First-principles data

When NbRu₂Ag (P4/mmm, #123) is calculated with DFT-PBEsol, the volume is 15 Å³/atom.

When AuHg4 (I4/mmm) is calculated with DFT-PBEsol, the volume is 21 Å³/atom.

We ran DFT (r2SCAN) on CdSnZn₂Te₄ (I4̄, #82) and found that its volume is 34 Å³/atom.

We ran DFT-PBEsol on CoPdNi₄ (C2/m, #12) and found that its volume is 11 Å³/atom.

We ran r2SCAN+D3(BJ) on C₄H₁₀N₄Se₂ (P2₁/c, #14) and found that its volume is 10 Å³/atom.

We ran DFT-PBEsol on Sc4Co3 (R-3m) and found that its volume is 16 Å³/atom.

When ZnRhSi₂ (P4/nmm, #129) (+4.5% uniaxial strain along [010]) is calculated with DFT (r2SCAN), the volume is 15 Å³/atom.

We ran Stillinger-Weber (force field) on CdHg₃S₂Te₂ (R3m, #160) (+1% uniaxial strain along [1-100]) and found that its volume is 29 Å³/atom.

We ran DFT (r2SCAN) on Pb4HfZr3S12 (Pm) and found that its volume is 24 Å³/atom.

When Ag2Li2TiS4 (I-42m) (+2% uniaxial strain along [001]) is calculated with DFT (r2SCAN), the volume is 21 Å³/atom.

When SrPbF6 (R-3) is calculated with GAM, the volume is 23 Å³/atom. When SrPbF6 (P42/mmc) is measured, the volume is 15.20 Å³/atom (diffraction).

When Na₂TaNbO₆ (Imm2, #44) is calculated with hybrid DFT (HSE06), the volume is 12 Å³/atom.

We ran hybrid DFT (HSE06) on TaMo₁₅ (Pm3̄m, #221) and found that its volume is 16 Å³/atom.

We ran DFT (r2SCAN) on MnTa₃B₄ (Pmm2, #25) and found that its volume is 11 Å³/atom.

When IrMn (P4/mmm) (+0.5% biaxial strain in the (001) plane) is calculated with PET-OMat-S (machine-learned potential), the volume is 13 Å³/atom. Experiment gives unstrained IrMn (P4/mmm) a volume of 13.53 Å³/atom (diffraction).

We ran hybrid DFT (HSE06) on Li2SrCaMg2Si2N6 (C2) and found that its volume is 12 Å³/atom.